Computed values

## orthorhombic NdGaO3
revTPSS results
formation energy per atom: -2.72 eV atom⁻¹

## AlB2-type CrB2 (space group P6/mmm)
RPBE results
formation energy per atom: -0.34 eV atom⁻¹
expt.: formation enthalpy = -125.4 kJ/mol, or -0.43323 eV/atom (298 K)

## MnPt (space group P4/mmm)
DFT (PBE) results
formation energy per atom: -0.47 eV atom⁻¹

## rock-salt CaTe (space group Fm-3m)
revPBE+D3 results
G_iso: 27.4 GPa
isotropic Young's modulus: 67.4 GPa
isotropic Poisson ratio ν: 0.232
C11: 105 GPa
C12: 10.3 GPa
C13: 10.3 GPa

## Cl1 Nb1 O8 Pb2 Se2 (space group P21), at the r2SCAN geometry
G0W0@r2SCAN, plus r2SCAN's shift by spin-orbit coupling results
theoretical lowest direct bandgap: 4.48 eV

## anosovite-type Ta3N5
vdW-DF-cx results
formation energy per atom: -1.17 eV atom⁻¹
expt.: formation enthalpy = -849.8 kJ/mol (powder, high-temperature oxide melt drop solution calorimetry)

## KBH4 (space group P42/nmc)
HSEsol results
lattice constant a: 4.638 Å
c: 6.511 Å
expt.: a = 4.684, c = 6.571 Å (low-temperature tetragonal, below 197 K)

## Al2 Fe3 Si4 (space group Cmcm)
DFT (r2SCAN) results
lattice constant a: 3.623 Å
lattice constant b: 12.115 Å
c: 9.970 Å
expt.: a = 3.669, b = 12.385, c = 10.147 Å (293 K, diffraction, on the paper's own axes)

## cubic perovskite KMnF3
vdW-DF3-opt2 results
C33: 120 GPa
C44: 24.2 GPa
C66: 24.2 GPa
expt.: C44 = 25.6 GPa (perovskite, single crystal, 298 K, Brillouin light scattering)

## Gd5Si3 (space group P63/mcm)
DFT (r2SCAN) results
m_spin(Gd): 7.32 Bohr magnetons

## Ag1 La1 Sb2 (space group P4/nmm)
DFT (PBE) results
formation energy per atom: -0.75 eV atom⁻¹

## CaGeO3 perovskite (space group Pnma)
B3LYP results
bulk elastic modulus: 185 GPa
expt.: bulk modulus = 194 GPa (GdFeO3-type perovskite, isothermal, from high-pressure compression)

## chalcocyanite (CuSO4)
PBEsol+U results
remark: of the electrons alone, at long wavelengths, on the crystal relaxed again in that, with a U of 7 eV on Cu
refr. index: 1.94
refractive index anisotropy (Δn): 0.0579
expt.: refractive index = 1.733 (chalcocyanite, at 589 nm)

## Na1 O6 Sc1 Se2 (space group Pnma)
DFT (PBEsol) results
lattice constant a: 12.701 Å
lattice constant b: 5.508 Å
c: 8.165 Å
expt.: a = 12.807, b = 5.465, c = 8.141 Å (298 K, diffraction, on the paper's own axes)

## B2 CsI
PET-MAD, Reuss's bound at 300 K, on a structure that the potential relaxed and DFT didn't results
bulk elastic modulus: 10 GPa
expt.: bulk modulus = 12.47 GPa (CsCl structure, Murnaghan fit to 45 kbar, piston displacement compression)

## Na1 P2 S6 Sm1 (space group P21/c)
OFR2 results
volume: 21.6 A^3/atom
expt.: volume = 21.80 Å³/atom (diffraction)

## C15 ZrCr2 (space group Fd-3m)
BLYP results
bulk elastic modulus: 168 GPa
expt.: bulk modulus = 162 GPa (C15)

## cementite (Fe3C)
BEEF-vdW results
volume: 9.6 A^3/atom
expt.: volume = 9.67 Å³/atom (120 K, diffraction)

## Al3 U1 (space group Pm-3m)
revPBE results
formation energy per atom: -0.17 eV atom⁻¹
expt.: formation enthalpy = -0.2959 eV/atom (cubic, 298 K)

## hcp Zn (space group P63/mmc)
vdW-DF2, Reuss's bound, as under hydrostatic pressure results
remark: it relaxed far from the starting structure
bulk elastic modulus: 19 GPa
expt.: bulk modulus = 72 GPa (hcp)

## Ba1 O11 Ti5 (space group P21/c)
PBE+D3 results
high-frequency dielectric constant: 5.92

## Re2P (space group Pnma)
rev-vdW-DF2 results
G_iso: 187 GPa
isotropic Young's modulus: 467 GPa
isotropic Poisson ratio ν: 0.245
C11: 640 GPa
C12: 207 GPa
C13: 193 GPa

## SnF4 (space group I4/mmm)
HSEsol results
volume: 13.2 A^3/atom
expt.: volume = 13.01 Å³/atom (diffraction)

## karrooite (MgTi2O5) (space group Cmcm)
HSE06+D3 results
theoretical E_g: 4.58 eV
expt.: band gap = 3.4 eV (pseudobrookite)